First-principles data

With r2SCAN meta-GGA, we obtain for Ag3Cd2Al3O8 (space group P-4) a volume of 13 Å³ per atom.
With r²SCAN+U, we obtain for lithium iron(II) arsenate (space group Pc, no. 7) a volume of 13 Å³ per atom.
Calculations on Mo$_4$Al$_2$O$_9$ (space group P$\bar{3}$c1, no. 165) with r²SCAN+U yield a volume of 11 Å³ per atom.
With r2SCAN meta-GGA, we obtain for Fe$_2$WP (space group I$\bar{4}$2m, no. 121) a volume of 13 Å³ per atom.
Calculations on GaBiO$_3$ (space group Cm, no. 8) with optB86b-vdW yield a volume of 13 Å³ per atom.
Calculations on Mo$_2$Fe$_2$CdO$_{10}$ (space group P2$_1$/c, no. 14) with r²SCAN+U yield a volume of 13 Å³ per atom.
With r²SCAN+rVV10, we obtain for PdV$_3$Sb$_3$ (space group C2/m, no. 12) a volume of 19 Å³ per atom.
With r²SCAN+rVV10, we obtain for InAuMgS$_2$ (space group C2/m, no. 12) a volume of 20 Å³ per atom.
With r²SCAN+rVV10, we obtain for nickel sulphide (space group Fm$\bar{3}$m, no. 225) a volume of 14 Å³ per atom. When NiS (R3m) is measured, the volume is 13.96 Å³/atom (diffraction).
With r2SCAN meta-GGA, we obtain for LaCrCoSi2 (space group P4/nmm) a volume of 17 Å³ per atom.
Calculations on Mn3GaC (space group Pm-3m) with r2SCAN meta-GGA yield a volume of 13 Å³ per atom. In the lab, it shows a volume of 11.83 Å³/atom (diffraction).
Calculations on GeSi$_2$P$_4$ (space group C2, no. 5) with r²SCAN+rVV10 yield a volume of 19 Å³ per atom.
With r²SCAN+U+rVV10, we obtain for VNb$_2$O$_7$ (space group C2, no. 5) a volume of 13 Å³ per atom.
With r2SCAN meta-GGA, we obtain for Sr3SnO4 (space group Pbcm) a volume of 17 Å³ per atom.
Calculations on As$_4$Se$_3$S$_3$ (space group P31m, no. 157) with optB86b-vdW yield a volume of 26 Å³ per atom.
Calculations on BiIn$_2$BaSb (space group P$\bar{3}$m1, no. 164) with r²SCAN+rVV10 yield a volume of 36 Å³ per atom.